DFT results

Formula & Space group & System & Theory & Remark & Result & measured \\
\hline
Sb$_{2}$GeO$_{5}$ & Cmc2$_{1}$ & +2.25% shear, axes [100] and [001] & HSE06@PBE & - & computed smallest valence-to-conduction band gap at the same k-point 3.491 eV & - \\
NiMoO3F2 & Cmcm & - & DFT-r2SCAN & - & net spin moment 0.0 μB per atom & - \\
Zn$_{4}$SSe$_{2}$Te & Amm2 & - & DFT (LDA) & - & formation enthalpy -0.6 eV/atom & - \\
HfPtSi & F$\bar{4}$3m & keeping the HfNiSi lattice & DFT-PBEsol & without LO-TO splitting & ω$_{max}$(Γ) 352 1/cm & - \\
Ag$_{3}$NbS$_{4}$ & P$\bar{4}$3m & - & DFT-PBE & - & electron band mass 1.38 m_e & - \\
4H-SiC & P63mc & -0.75% biaxial strain in the (0001) plane & GFN1-xTB (tight binding) & - & strain energy 1.977 meV atom⁻¹; mean biaxial stress (tension positive) -3.786 GPa & - \\
SnGe$_{3}$S$_{2}$Se$_{2}$ & Pm & +1.6% equibiaxial strain in (001), other strain components zero & HSE06@PBE & - & computed E$_{g}$ 1.4 eV & - \\
MnNbP2 & P-3m1 & - & MACE-MPA-0 (machine-learned potential) & - & formation enthalpy -0.7 eV/atom & - \\
rutile manganese difluoride & P4$_{2}$/mnm & keeping the FeF$_{2}$ lattice & DFT-PBEsol & doubtful & harmonic mean of the directional hole effective masses 4.817 m_e & - \\
Ta$_{3}$Re$_{7}$ & P3m1 & keeping the Mo$_{3}$Re$_{7}$ lattice & DFT-PBEsol & - & average distance from each atom to its closest neighbor 2.682 Å; average of the 12 shortest interatomic distances from the Ta site 2.816 Å & - \\
CdZn$_{3}$Te$_{4}$ & P3m1 & biaxial ε$_{∥}$ = -2.4%, (0001) plane & DFT-PBEsol & - & cell volume per atom 28 A^3/atom & - \\
In$_{3}$AlO$_{6}$ & R3 & - & SevenNet-l3i5 (machine-learned potential) & without LO-TO splitting & ω$_{max}$(Γ) 614 1/cm & - \\
SnGe$_{4}$Pb & P2$_{1}$ & - & MACE-MPA-0 (machine-learned potential) & - & formation enthalpy 0.1 eV/atom & - \\
GeBi$_{2}$Se$_{2}$Te$_{2}$ & Imm2 & - & DFT (LDA) & - & mass density 7.301 g/cm3; average distance from each atom to its closest neighbor 2.769 Å; unit-cell edge length a 5.877 Å; cell length b 5.949 Å; c-axis lattice parameter 11.76 Å; avg. 1NN shell distance (Bi site) 2.949 Å & - \\
Fe$_{6}$Co$_{5}$Ni & Cmmm & - & DFT-r2SCAN & - & computed E$_{g}$ 0.0 eV & - \\
Ge2TeSe & P4/mmm & - & rev-vdW-DF2 & - & compression modulus 54 GPa & Ge2TeSe (alloy, R3m): bulk modulus = 43 GPa (synchrotron powder XRD in a diamond anvil cell) \\
Sn$_{4}$SiGe$_{5}$ & R3m & - & rSCAN & - & average DOS within approximately ±0.2 eV of the Fermi level 0.079 states/eV per atom & - \\
K2NaBiF6 & P4/mmm & at 3 GPa & DFT-PBEsol & - & (V − V$_{0}$)/V$_{0}$ -7.137 % & - \\
Mg$_{4}$TiSnO$_{8}$ & P2/m & - & LDA+U & - & harmonic mean of the directional hole effective masses 1.203 m_e & - \\
CaI2 & - & sheet & HSE06@PBE & - & computed smallest valence-to-conduction band gap at the same k-point 5.707 eV & - \\
CdGeSb4P2 & P-6m2 & at 3 GPa & DFT-r2SCAN & doubtful & average DOS within approximately ±0.2 eV of the Fermi level 0.361 states/eV per atom & - \\
Li$_{2}$NiZrO$_{4}$ & C2/m & - & MACE-MPA-0 (machine-learned potential) & - & shear modulus (VRH average) 51.20 GPa; polycrystalline Young's modulus (Hill) 129.5 GPa; Poisson's ratio ν$_{H}$ in the Hill approximation 0.264; aggregate compressional wave velocity V$_{P}$ 5.896 km/s; speed of sound (shear waves, polycrystal) 3.338 km/s; θ$_{D}$ from the mean sound velocity 508.1 K & - \\
Ge9Si7 & Pm & +2.4% biaxial strain in the (100) plane & CHGNet 0.3.0 (machine-learned potential) & - & strain energy 4.235 meV atom⁻¹; mean biaxial stress (tension positive) 1.335 GPa & - \\
GeSn$_{5}$N$_{8}$ & Pm & - & SevenNet-0 (machine-learned potential) & - & θ$_{D}$ from the mean sound velocity 329.7 K & - \\
Pd$_{3}$Al & Pm$\bar{3}$m & keeping the Ni$_{3}$Al lattice & vdW-DF & - & softest optical mode frequency at q = 0 (negative if unstable) 194.5 1/cm & - \\
CuGeSb$_{2}$S$_{5}$ & P3m1 & - & rev-vdW-DF2 & - & mass density 4.815 g/cm3; average distance from each atom to its closest neighbor 2.614 Å; unit-cell edge length a 3.795 Å; c-axis lattice parameter 14.93 Å; avg. 1NN shell distance (S site) 2.677 Å & - \\
InGaP$_{2}$ & R3m & - & vdW-DF-cx & - & computed smallest valence-to-conduction band gap at the same k-point 0.648 eV & Ga0.5In0.5P (alloy, F-43m): band gap = 1.9 eV (298 K, direct, random alloy (disordered Ga/In)) \\
LaCuOSe & P4/nmm & on the lattice of LaCuOTe & PET-OMAD-S+D3(BJ) (machine-learned potential) & doubtful: it relaxed to a cell whose proportions differ from the given one's by over 8% & softest optical mode frequency at q = 0 (negative if unstable) -30.20 1/cm & - \\
Hf3GeO8 & Pm-3m & on the lattice of Hf3ZrO8 & DFT-PBEsol & - & computed E$_{g}$ 0.0 eV & - \\
Hf$_{2}$ZrTiO$_{8}$ & Pm & biaxial ε$_{∥}$ = +4.5%, (010) plane & DFT-PBEsol & - & cell volume per atom 12 A^3/atom & - \\
TaMoC$_{2}$ & P4/mmm & +1% axial strain in the [110] direction & r2SCAN+D3(BJ) & - & average DOS within approximately ±0.2 eV of the Fermi level 0.445 states/eV per atom; strain energy 2.105 meV atom⁻¹; uniaxial stress (+ tensile, − compressive) 6.496 GPa & - \\
ScRuP & P$\bar{6}$2m & biaxial ε$_{∥}$ = -1%, (0001) plane & DFT-PBE & - & strain perpendicular to the (0001) plane 0.818 % & - \\